Task: estimate the DFT (LDA) result for Sc$_{2}$InN$_{3}$ in Immm, #71 (at 4 GPa).
Answer: calculated band gap 1.0 eV

Task: estimate the GFN1-xTB (tight binding) result for GeSi$_{2}$ in Cm, #8.
Answer: volume 23 Å³ per atom

Task: estimate the DFT-PBE result for TiVMo2N4 in P-6m2.
Answer: calculated band gap 0.0 eV

Q: What does MACE-MPA-0+D3(BJ) (machine-learned potential) give for cubic perovskite lanthanum gallate?
A: The volume is 12 Å³ per atom.
Experimentally, LaGaO3 (Pnma) has a volume of 11.78 Å³/atom (diffraction).

Task: estimate the GW (G0W0@PBE) result for zinc metasilicate in Cm, #8.
Answer: calculated band gap 3.1 eV

Q: What does MACE-MPA-0 (machine-learned potential) give for ZrSiC$_{2}$ in P3m1, #156 (P3m1 ordering, 25% unlike pairs)?
A: The volume is 13 Å³ per atom.

Q: What does DFT (LDA) give for Mn$_{2}$SnTiO$_{6}$ in R3, #146?
A: The formation energy is -2.2 eV per atom.

Task: estimate the DFT (LDA) result for hafnium nitride in P6$_{3}$/mmc, #194 (remark: doubtful).
Answer: mean Fermi velocity 6.619 10⁵ m/s

Task: estimate the DFT-PBEsol result for IrCoSi$_{4}$ in P4/mmm, #123.
Answer: density 7.303 g/cm³, mean distance to the nearest neighbour 2.330 Å, lattice constant a 3.802 Å, lattice constant c 5.717 Å and mean distance from the Ir site to its 8 nearest neighbours 2.457 Å

Q: What does SevenNet-0 (machine-learned potential) give for MgAl$_{2}$N$_{2}$F$_{2}$ in F$\bar{4}$3m, #216?
A: The formation energy is -1.7 eV per atom.

Task: estimate the DFT-PBE result for Ba2O3 in I41md (remark: without LO-TO splitting).
Answer: highest zone-center phonon frequency 861 cm⁻¹

Task: estimate the DFT-PBE result for Mg2ZnO3 in P-3m1 (+1% uniaxial strain along [0001]) (remark: without LO-TO splitting).
Answer: highest zone-center phonon frequency 597 cm⁻¹

Task: estimate the DFT-r2SCAN result for an ultrathin sheet of ordered W$_{0.5}$Mo$_{0.5}$S$_{2}$ (biaxially strained in plane by -1%).
Answer: calculated smallest direct gap 1.938 eV

Q: What does PBE+D3(BJ) give for WNbSe$_{2}$Te$_{2}$ in P3m1, #156?
A: The density is 8.413 g/cm³, the mean distance to the nearest neighbour is 2.630 Å, the lattice constant a is 3.451 Å, the lattice constant c is 13.20 Å and the mean distance from the Nb site to its 6 nearest neighbours is 2.680 Å.

Task: estimate the PET-MAD-S 1.6 (machine-learned potential) result for cubic perovskite lanthanum aluminate (under biaxial strain of +1% in the (001) plane).
Answer: lowest optical phonon at the zone centre (negative if imaginary) 141.2 cm⁻¹

Q: What does PBEsol0 give for chromium(II) bromide in C2/m, #12 (at 6 GPa) (remark: not the ground state)?
A: The largest spin moment on one atom is 3.777 μB.

Q: What does DFT-PBE give for chalcopyrite BeSiN2 in I-42d (remark: without LO-TO splitting)?
A: The highest zone-center phonon frequency is 869 cm⁻¹.

Task: estimate the MACE-MPA-0 (machine-learned potential) result for ZnWO4 in P2/c.
Answer: volume 12 Å³ per atom
As measured, ZnWO4 (P2/c) has a volume of 11.07 Å³/atom (293 K, diffraction).

Q: What does MACE-MPA-0 (machine-learned potential) give for Pb2STe in Pmm2 (+3% biaxial strain in the (100) plane)?
A: The volume is 34 Å³ per atom.

Task: estimate the DFT-PBEsol result for aluminum phosphide in P6$_{3}$mc, #186 (same cell size and shape as AlAs).
Answer: bulk modulus 52 GPa
In experiments on unstrained AlP (F-43m), the bulk modulus is 95 GPa.

Q: What does SCAN give for Bi$_{3}$SbSe$_{6}$ in R3m, #160 (remark: doubtful: it includes the strain energy of another functional's geometry)?
A: The formation energy is -0.3 eV per atom.

Q: What does DFT-PBE give for CoNiCu$_{2}$ in Pmm2, #25?
A: The density of states within about 0.2 eV of the Fermi level is 0.899 states/eV per atom, the spin polarisation near the Fermi level is -56.07 % and the largest spin moment on one atom is 1.782 μB.

Task: estimate the GLLB-SC result for Cd$_{2}$ZnSe$_{3}$ in I$\bar{4}$m2, #119 (under biaxial strain of -3% in the (001) plane).
Answer: hole mass (harmonic mean over directions) 0.233 m_e

Q: What does EAM (force field) give for CoNi$_{2}$Cu in R3m, #160 (+1.2% strain applied along the [11$\bar{2}$0] axis)?
A: The volume is 11 Å³ per atom.

Task: estimate the PET-OMat-S (machine-learned potential) result for Ta$_{6}$NiZn in Pm$\bar{3}$, #200.
Answer: shear modulus (Hill average) 81.34 GPa, Young's modulus (Hill average) 211.9 GPa, elastic constant C11 359.3 GPa, elastic constant C12 88.43 GPa and elastic constant C44 57.08 GPa

Q: What does PET-OMat-S (machine-learned potential) give for Ti$_{2}$NBr in P$\bar{6}$m2, #187 (under biaxial strain of +2% in the (0001) plane)?
A: The lowest optical phonon at the zone centre (negative if imaginary) is 161.0 cm⁻¹.

Q: What does DFT-PBE give for HfZrW$_{3}$Ti$_{3}$Si$_{8}$ in Pmm2, #25 ((001)-plane biaxial strain: +2.4%, cell clamped out of plane)?
A: The density of states within about 0.4 eV of the Fermi level is 0.568 states/eV per atom and the mean in-plane stress, positive in tension is 8.460 GPa.

Task: estimate the DFT (LDA) result for dicobalt boride in I4/mcm, #140 (under biaxial strain of +3% in the (001) plane).
Answer: net magnetic moment 0.6 μB per atom
When unstrained Co2B (I4/mcm) is measured, the saturation moment per atom is 0.507 μB (printed per 3d atom).

Q: What does RPBE give for NaCuSe in P4/nmm, #129 (-1.2% strain applied along the [110] axis)?
A: The calculated band gap is 0.2 eV.

Task: estimate the DFT-PBEsol result for CsKAgScCl$_{6}$ in P4/nmm, #129.
Answer: formation energy -1.8 eV per atom

Task: estimate the DFT-PBEsol result for CoNi$_{2}$Pd$_{2}$ in R3m, #160 (same cell size and shape as CoNi$_{2}$Cu$_{2}$).
Answer: density of states within about 0.2 eV of the Fermi level 1.087 states/eV per atom, spin polarisation near the Fermi level -62.91 % and largest spin moment on one atom 1.739 μB

Q: What does DFT-PBE give for PbSi$_{5}$N$_{8}$ in R$\bar{3}$m, #166 (under biaxial strain of +0.75% in the (0001) plane)?
A: The strain normal to the (0001) plane is -0.281 %.